Calculations on MoRu2Al (Fm-3m, no. 225) (pressure: 6 GPa) with revPBE yield a density of states within about 0.2 eV of the Fermi energy of 0.935 states/eV per atom and a mean Fermi velocity ⟨vF⟩ of 2.424 10⁵ m/s.

Calculations on In6P5As (C222, no. 21) ((001) plane strained biaxially by +2.4%) with SevenNet-0 (machine-learned potential) yield a strain energy per atom of 8.051 meV atom⁻¹ and a ⟨σ∥⟩ (tension positive) of 1.909 GPa.

Calculations on NaZnSb (P4/nmm) with PET-OMat-S (machine-learned potential) (remark: without LO-TO splitting) yield a highest Γ-point phonon frequency of 171 cm^-1.

Calculations on HfTlAlBi2 (P-4m2, no. 115) ((100) plane strained biaxially by -1.6%) with LDA yield a density of states within about 0.2 eV of the Fermi energy of 0.692 states/eV per atom.

With HSE06, we obtain for a two-dimensional (2D) nanosheet of BiSb3Te6 (+0.5% in-plane biaxial strain) a VBM depth below vacuum of 5.31 eV.

With PBE, we obtain for MoVP2 (Imm2, no. 44) (cell parameters taken from NbVP2) a density of states within about 0.2 eV of the Fermi energy of 0.586 states/eV per atom and a mean Fermi velocity ⟨vF⟩ of 3.344 10⁵ m/s.

In the lab, Si3N4 (P63/m) shows a formation enthalpy of -1.226 eV/atom (powder, 298.15 K, fluorine combustion calorimetry). Calculations on β-Si3N4 with LDA yield a ΔHf of -1.49 eV atom⁻¹.

Calculations on NaBiF4 (R-3m) with LDA (remark: doubtful) yield a harmonic mean of the directional hole effective masses of 3.716 m_e.

With PBE, we obtain for Ga3SbN4 (Amm2, no. 38) (cell parameters taken from Ga3AlN4) a density of states within about 0.2 eV of the Fermi energy of 0.270 states/eV per atom.

With PET-OMat-S (machine-learned potential), we obtain for Cu2SnBi (P-6m2, no. 187) a ΔHf of 0.06 eV atom⁻¹.

With PBEsol, we obtain for TaNi3Cu3Ga (Pmmm, no. 47) (pressure: 12 GPa) a volume per atom of 11.4 Å^3/atom.

With LDA, we obtain for γ-Nb4N3 a density of states within about 0.2 eV of the Fermi energy of 0.404 states/eV per atom.

Calculations on Pd5CaSe (P4/mmm, no. 123) with r2SCAN+rVV10 (remark: without LO-TO splitting) yield a highest Γ-point phonon frequency of 236 cm^-1.

Calculations on MgCdO2 (P4/mmm, no. 123) with PET-OMat-S (machine-learned potential) yield a volume per atom of 12.0 Å^3/atom.

With PBEsol, we obtain for Li4NiPdAs4 (C2/m, no. 12) a mass density of 4.799 g cm⁻³, a mean nearest-neighbour distance of 2.516 Å, a lattice parameter along the a axis of 12.58 Å, a b of 5.364 Å, a lattice constant c of 5.051 Å and a conventional unit cell angle β of 91.03 deg.

Calculations on Sr2AlTaO6 (P4/mmm, no. 123) ((110) plane strained biaxially by +1.5%) with PET-OMat-S (machine-learned potential) yield a strain energy per atom of 5.491 meV atom⁻¹ and a ⟨σ∥⟩ (tension positive) of 4.639 GPa.

Calculations on a two-dimensional (2D) nanosheet of FeSe with WC (remark: doubtful) yield a density of states within about 0.2 eV of the Fermi energy of 0.701 states/eV per atom.

Calculations on HfTiO4 (P-4m2, no. 115) (pressure: 12 GPa) with r2SCAN (remark: doubtful) yield a harmonic mean of the directional hole effective masses of 1.144 m_e.

With RPBE, we obtain for Y2O3 (R-3c) (remark: doubtful) a harmonic mean of the directional hole effective masses of 2.219 m_e.

Calculations on Ti2IrPtSi4 (Pm, no. 6) (applied [010]–[100] shear of +0.75%) with vdW-DF-C09 yield a calculated band gap of 0.00 eV.

With PBEsol, we obtain for cristobalite-type BPO4 (I-4) a wavenumber of the lowest-lying optical phonon at the Brillouin zone centre (negative if imaginary) of 222.9 cm^-1.

When KInSe2 (C2/c) is measured, the band gap is 2.71 eV (film, UV/visible spectroscopy). With PBE+D3(BJ), we obtain for KInSe2 (I-42d, no. 122) a calculated smallest direct gap of 1.272 eV.

As measured, GeBi2Te4 (R-3m) has a density of 7.512 g/cm³ (trigonal, X-ray density) and a = 4.323 Å (trigonal). With rev-vdW-DF2, we obtain for GeBi2Te4 (R-3m) a mass density of 7.312 g cm⁻³, a mean nearest-neighbour distance of 3.050 Å, a lattice parameter along the a axis of 4.365 Å, a lattice constant c of 41.33 Å and a Ge-site bond length averaged over the 6 nearest neighbours of 3.016 Å.

With PET-OMat-S (machine-learned potential), we obtain for CdZnTe2 (R3m) (-1% biaxial strain in the (0001) plane) a wavenumber of the lowest-lying optical phonon at the Brillouin zone centre (negative if imaginary) of 33.54 cm^-1.

Calculations on KLuF4 (R-3m) with PBEsol (remark: without LO-TO splitting) yield a highest Γ-point phonon frequency of 473 cm^-1.

Calculations on Ta2VN3 (P-6m2, no. 187) with PBEsol yield a volume per atom of 9.9 Å^3/atom.

With PBE, we obtain for CdZnS2 (R3m) (+2.25% shear strain between [11-20] and [1-100]) a mean nearest-neighbour distance of 2.406 Å, a minimum first-shell coordination distance d_min of Zn of 2.346 Å and a maximum first-shell bond length around zinc of 2.436 Å.

Calculations on YAu2 (P6/mmm, no. 191) (pressure: 3 GPa) with MACE-MPA-0 (machine-learned potential) yield a second-order elastic constant C44 of 22.49 GPa, a Poisson's ratio (Hill) of 0.423, a longitudinal sound velocity vl (polycrystalline) of 3.264 km s⁻¹, a S-wave velocity of the polycrystalline material of 1.190 km s⁻¹ and a Debye temperature (elastic) of 144.7 K.

Calculations on KCu2VSe4 (Ama2, no. 40) ((100) plane strained biaxially by -3%) with PBE yield a harmonic mean of the directional hole effective masses of 0.931 m_e, a strain energy per atom of 8.181 meV atom⁻¹ and a ⟨σ∥⟩ (tension positive) of -1.718 GPa.

Calculations on CdGa2Bi2 (Cmmm, no. 65) with vdW-DF2 (remark: doubtful: it includes the strain energy of another functional's geometry) yield a ΔHf of 0.21 eV atom⁻¹.

Calculations on TiCr3S6 (R3) with PBEsol (remark: doubtful) yield a largest single-site spin moment (m_max) of 2.127 Bohr magnetons.

Calculations on MnBi2O6 (P42/mnm, no. 136) with PBE+U yield a ΔHf of -1.51 eV atom⁻¹.